{"compound": "K2SrBr4", "space_group": "Pbam", "method": "r2SCAN+rVV10", "dE_g/dP [meV/GPa]": 79.4, "theoretical volume deformation potential of the band gap aV [eV]": -1.39, "theoretical direct band gap deformation potential ∂Eg,dir/∂ln V [eV]": -1.39, "K [GPa]": 17.5}
{"compound": "Cs3AlF6", "space_group": "R-3", "method": "DFT (r2SCAN)", "dE_g/dP [meV/GPa]": 187, "theoretical volume deformation potential of the band gap aV [eV]": -7.00, "theoretical direct band gap deformation potential ∂Eg,dir/∂ln V [eV]": -7.31, "K [GPa]": 37.4}
{"compound": "monoclinic MnGe2F6", "space_group": "No. 14", "method": "r2SCAN+U", "dE_g/dP [meV/GPa]": -50.1, "theoretical volume deformation potential of the band gap aV [eV]": 0.49, "theoretical direct band gap deformation potential ∂Eg,dir/∂ln V [eV]": 0.47, "d ln μ/d ln V of the magnetic moment μ": 0.00, "K [GPa]": 9.7}
{"compound": "orthorhombic Li2SiAs2", "space_group": "No. 72", "method": "DFT (r2SCAN)", "dE_g/dP [meV/GPa]": -56.2, "theoretical volume deformation potential of the band gap aV [eV]": 1.78, "theoretical direct band gap deformation potential ∂Eg,dir/∂ln V [eV]": 0.92, "K [GPa]": 31.6}
{"compound": "BaAg2RuF8", "space_group": "P2/m", "method": "DFT (r2SCAN)", "dE_g/dP [meV/GPa]": -37.6, "theoretical volume deformation potential of the band gap aV [eV]": 1.32, "theoretical direct band gap deformation potential ∂Eg,dir/∂ln V [eV]": 1.27, "d ln μ/d ln V of the magnetic moment μ": 0.18, "K [GPa]": 35.1}
{"compound": "triclinic C12H12BiBr3N2", "space_group": "No. 2", "method": "r2SCAN+rVV10", "dE_g/dP [meV/GPa]": -115, "theoretical volume deformation potential of the band gap aV [eV]": 1.21, "theoretical direct band gap deformation potential ∂Eg,dir/∂ln V [eV]": 1.21, "K [GPa]": 10.5}
{"compound": "monoclinic C8H6Br2O4", "space_group": "No. 14", "method": "r2SCAN+rVV10", "dE_g/dP [meV/GPa]": -90.0, "theoretical volume deformation potential of the band gap aV [eV]": 1.32, "theoretical direct band gap deformation potential ∂Eg,dir/∂ln V [eV]": 1.23, "K [GPa]": 14.6}
{"compound": "trigonal ZnNiSnF6", "space_group": "No. 149", "method": "r2SCAN+U", "dE_g/dP [meV/GPa]": -61.6, "theoretical volume deformation potential of the band gap aV [eV]": 4.70, "theoretical direct band gap deformation potential ∂Eg,dir/∂ln V [eV]": 4.54, "d ln μ/d ln V of the magnetic moment μ": 0.00, "K [GPa]": 76.3}
{"compound": "orthorhombic Cs2CoO3", "space_group": "No. 64", "method": "r2SCAN+U", "dE_g/dP [meV/GPa]": -11.1, "theoretical volume deformation potential of the band gap aV [eV]": 0.34, "theoretical direct band gap deformation potential ∂Eg,dir/∂ln V [eV]": 0.27, "d ln μ/d ln V of the magnetic moment μ": 0.04, "K [GPa]": 30.2}
{"compound": "orthorhombic Y2GeNbN5", "space_group": "No. 36", "method": "DFT (r2SCAN)", "dE_g/dP [meV/GPa]": -1.0, "theoretical volume deformation potential of the band gap aV [eV]": 0.17, "theoretical direct band gap deformation potential ∂Eg,dir/∂ln V [eV]": 0.28, "K [GPa]": 170}
{"compound": "2H-VSe2", "method": "r2SCAN+rVV10", "dE_g/dP [meV/GPa]": -62.5, "theoretical volume deformation potential of the band gap aV [eV]": 1.97, "theoretical direct band gap deformation potential ∂Eg,dir/∂ln V [eV]": -0.22, "d ln μ/d ln V of the magnetic moment μ": 0.43, "K [GPa]": 31.5, "lab value": "VSe2 (1T trigonal, P-3m1): bulk modulus 46.5 GPa (300 K, high-pressure powder x-ray diffraction)"}
{"compound": "monoclinic SmMoO4Cl", "space_group": "No. 12", "method": "DFT (r2SCAN)", "remark": "4f levels left out", "dE_g/dP [meV/GPa]": 6.0, "theoretical volume deformation potential of the band gap aV [eV]": -0.45, "theoretical direct band gap deformation potential ∂Eg,dir/∂ln V [eV]": -1.16, "K [GPa]": 75.3}
{"compound": "rhombohedral ordered Cd0.5Zn0.5Te0.5Se0.5", "space_group": "No. 160", "method": "r2SCAN+rVV10", "dE_g/dP [meV/GPa]": 56.5, "theoretical volume deformation potential of the band gap aV [eV]": -3.00, "theoretical direct band gap deformation potential ∂Eg,dir/∂ln V [eV]": -3.00, "K [GPa]": 53.0}
{"compound": "orthorhombic Ti3VO8", "space_group": "No. 21", "method": "r2SCAN+U", "dE_g/dP [meV/GPa]": -9.2, "theoretical volume deformation potential of the band gap aV [eV]": 1.30, "theoretical direct band gap deformation potential ∂Eg,dir/∂ln V [eV]": 1.66, "d ln μ/d ln V of the magnetic moment μ": 0.35, "K [GPa]": 141}
{"compound": "triclinic C23H32N4", "space_group": "No. 1", "method": "r2SCAN+rVV10", "dE_g/dP [meV/GPa]": -53.4, "theoretical volume deformation potential of the band gap aV [eV]": 0.50, "theoretical direct band gap deformation potential ∂Eg,dir/∂ln V [eV]": 0.54, "K [GPa]": 9.4}
{"compound": "trigonal Cs2ReF6", "space_group": "No. 164", "method": "DFT (r2SCAN)", "dE_g/dP [meV/GPa]": -14.4, "theoretical volume deformation potential of the band gap aV [eV]": 0.36, "theoretical direct band gap deformation potential ∂Eg,dir/∂ln V [eV]": 0.29, "d ln μ/d ln V of the magnetic moment μ": 0.01, "K [GPa]": 25.1}
{"compound": "trigonal SnAs4Te7", "space_group": "No. 164", "method": "r2SCAN+rVV10", "dE_g/dP [meV/GPa]": -104, "theoretical volume deformation potential of the band gap aV [eV]": 3.18, "theoretical direct band gap deformation potential ∂Eg,dir/∂ln V [eV]": 3.76, "K [GPa]": 30.5}
{"compound": "PtCr2O8", "space_group": "C2/m", "method": "r2SCAN+rVV10", "dE_g/dP [meV/GPa]": -4.8, "theoretical volume deformation potential of the band gap aV [eV]": 0.14, "theoretical direct band gap deformation potential ∂Eg,dir/∂ln V [eV]": 0.35, "K [GPa]": 28.3}
{"compound": "monoclinic Sr6Co4O13", "space_group": "No. 12", "method": "r2SCAN+U", "dE_g/dP [meV/GPa]": 7.8, "theoretical volume deformation potential of the band gap aV [eV]": -0.93, "d ln μ/d ln V of the magnetic moment μ": 0.26, "K [GPa]": 120}
{"compound": "YScO2S", "space_group": "P21/m", "method": "DFT (r2SCAN)", "dE_g/dP [meV/GPa]": 4.6, "theoretical volume deformation potential of the band gap aV [eV]": -0.30, "K [GPa]": 66.0}
{"compound": "monoclinic PtTiF6", "space_group": "No. 12", "method": "r2SCAN+rVV10", "dE_g/dP [meV/GPa]": -38.3, "theoretical volume deformation potential of the band gap aV [eV]": 1.21, "theoretical direct band gap deformation potential ∂Eg,dir/∂ln V [eV]": 0.70, "K [GPa]": 31.5}
{"compound": "O'3-NaNiO2", "space_group": "C2/m", "method": "r2SCAN+U", "dE_g/dP [meV/GPa]": -0.6, "theoretical volume deformation potential of the band gap aV [eV]": 0.07, "theoretical direct band gap deformation potential ∂Eg,dir/∂ln V [eV]": -0.07, "d ln μ/d ln V of the magnetic moment μ": 0.78, "K [GPa]": 123, "lab value": "bulk modulus 119.6 GPa (monoclinic Jahn-Teller distorted layered, 290 K, high-pressure neutron powder diffraction)"}
{"compound": "tetragonal Ag2InAsTe4", "space_group": "No. 82", "method": "r2SCAN+rVV10", "dE_g/dP [meV/GPa]": 5.2, "theoretical volume deformation potential of the band gap aV [eV]": -0.23, "theoretical direct band gap deformation potential ∂Eg,dir/∂ln V [eV]": 2.07, "K [GPa]": 44.0}
{"compound": "monoclinic NH5VSe2O7", "space_group": "No. 11", "method": "r2SCAN+U", "dE_g/dP [meV/GPa]": -138, "theoretical volume deformation potential of the band gap aV [eV]": 4.37, "theoretical direct band gap deformation potential ∂Eg,dir/∂ln V [eV]": 4.05, "d ln μ/d ln V of the magnetic moment μ": 0.17, "K [GPa]": 31.7}